We ran LDA on SnGe2Si5 (space group Pmm2) and found that its volume per atom is 21.8 Å3/atom.
We ran HSE06+D3 on Ga2TeS (space group P-3m1) (uniaxial strain ε = -0.8% along [1-100]) and found that its calculated minimum direct band gap is 0.670 eV, its strain energy is -0.080 meV per atom and its longitudinal stress in uniaxial tension (+) or compression (−) is -0.737 GPa.
When Ru3Ni (space group Pmm2) is calculated with PBEsol, the electronic DOS in a window of about ±0.2 eV centered on the Fermi energy is 1.004 states/eV per atom and the average band velocity magnitude at EF is 3.565 10⁵ m/s.
When Sr2IrCd2 (space group C2/m) is calculated with HSE06, the calculated energy gap is 0.00 eV.
When VTaS4 (space group P-1) is calculated with r2SCAN+SOC (remark: doubtful: it includes the strain energy of another functional's geometry), the total energy with respect to the P2/c-ordered phase is -1.327 meV per atom.
We ran PBEsol on Ba2ZrSnO6 (space group P4/mmm) (remark: doubtful) and found that its orientationally averaged effective hole mass (harmonic average) is 1.151 m_0.
When WTiSe4 (space group Cmmm) is calculated with HSE06, the calculated energy gap is 0.00 eV.
We ran PET-MAD-S 1.6+D3(BJ) (machine-learned potential) on Rb2LiSbF6 (space group Fm-3m) and found that its volume per atom is 15.4 Å3/atom.
When luzonite Cu3AsS4 (at 4.5 GPa) is calculated with HSE06, the calculated energy gap is 0.89 eV. In experiments on Cu3AsS4 (I-42m) at ambient pressure, the band gap is 1.2 eV.
When Mo2Ru3 (space group P3m1) is calculated with PET-OMAD-S (machine-learned potential), the formation energy is 0.09 eV atom⁻¹.
When Ag2ZnAlTe4 (space group Aem2) is calculated with PBEsol, the formation energy is -0.20 eV atom⁻¹.
When AuZn5 (space group P21/m) (ε_biax = -0.75% in the (010) plane) is calculated with PET-OMat-S (machine-learned potential), the volume per atom is 15.6 Å3/atom.